Calculated properties

formula & symmetry & case & expt. & functional & remark & cell volume per atom [Å³ per atom] \\
\hline
Cd5HgSTe5 & Pmm2 & - & - & hybrid DFT (HSE06) & - & 34 \\
NbNiSi (niobium nickel silicide) & Imma & - & - & BEEF-vdW & - & 13 \\
stannite-type Cu2HgGeS4 & - & +2% (100) biaxial strain & unstrained Cu2HgGeS4 (I-42m): volume 19.84 Å³/atom (diffraction) & HSE12+SOC & - & 20 \\
intermetallic PdRu6Sn4 & P3m1 & at 6 GPa & - & vdW-DF2 & doubtful & 18 \\
Cs3ScF6 (cesium scandium fluoride) & Fm-3m & - & - & hybrid DFT (HSE06) & - & 23 \\
ScAl6GaN8 (scandium aluminum gallium nitride) & P3m1 & [0001] axis strained uniaxially by +3.6% & - & DFT (r2SCAN) & - & 11 \\
wolframite-type NiMoO4 & P2/c & - & - & DFT (PBEsol) & - & 10 \\
Ni2Se3 (nickel selenide) & R-3 & - & - & DFT (r2SCAN) & - & 17 \\
Nb7Si (niobium silicide) & I4/mmm & - & - & GFN1-xTB (tight binding) & - & 18 \\
intermetallic Ti2MnIn & P4/mmm & - & - & MS2 & - & 16 \\
HfTiVSe6 (hafnium titanium vanadium selenide) & P3m1 & - & - & r²SCAN+D3(BJ) & - & 22 \\
Sn7S5Se2 & R-3m & at 4 GPa & - & DFT (PBEsol) & - & 23 \\
intermetallic Nb2MoNi & Fm-3m & - & - & BEEF-vdW & - & 16 \\
Au9In3Bi2Sb (gold indium bismuth antimonide) & R3 & at 8 GPa & - & DFT (PBEsol) & - & 21 \\
IrBiS (iridium bismuth sulfide) & P2_13 & [001] axis strained uniaxially by -2.4% & - & hybrid DFT (HSE06) & - & 19 \\
intermetallic Ta8Nb2Pd & C2/m & - & - & DFT (PBEsol) & - & 17 \\
VSe2 (vanadium selenide) & R3m & - & - & rev-vdW-DF2 & - & 20 \\
Ni2S3 (nickel sulfide) & R-3m & at 4.5 GPa & - & rev-vdW-DF2 & - & 14 \\
intermetallic YLu2Ag3 & P4/mmm & - & - & DFT (PBEsol) & - & 22 \\
intermetallic AgAu2Fe4 & Cmmm & - & - & DFT (PBEsol) & - & 14 \\
Pb7STe6 & C2/m & - & - & GFN1-xTB (tight binding) & - & 29 \\
Al5InP2As4 & P3m1 & +2% uniaxial strain along [1-100] & - & TM & - & 23 \\
intermetallic LiNi5 & Cmmm & - & - & DFT (r2SCAN) & - & 11 \\
Ba4AsSe3 & Pm-3m & - & - & DFT (r2SCAN) & - & 37 \\
intermetallic TiPtNiHg & I-4m2 & - & - & DFT (r2SCAN) & - & 15 \\
intermetallic Mg3VNi4 & R-3m & [11-20] axis strained uniaxially by -2.4% & - & DFT (r2SCAN) & - & 13 \\
Mo2SSeTe2 & P3m1 & - & - & r²SCAN+rVV10 & - & 22 \\
LaNiO3 (lanthanum nickel oxide) & R-3c & [1-100] axis strained uniaxially by +2.4% & unstrained LaNiO3 (R-3c): volume 11.25 Å³/atom (diffraction) & DFT (r2SCAN) & - & 11 \\
intermetallic Co6Sn5Al & Cmmm & in the ferromagnetic phase & - & hybrid DFT (HSE06) & doubtful: it relaxed to a cell whose proportions differ from the given one's by over 8% & 15 \\
intermetallic ZrAlNi6 & P4/mmm & - & - & DFT (PBEsol) & - & 12 \\
PbIr2S6 (lead iridium sulfide) & P-31m & - & - & hybrid DFT (HSE06) & - & 20 \\
Li2PbSnS2Se2 & P-42m & P2 atomic arrangement with 67% mixed pairs & - & PET-OMat-S (machine-learned potential) & - & 25 \\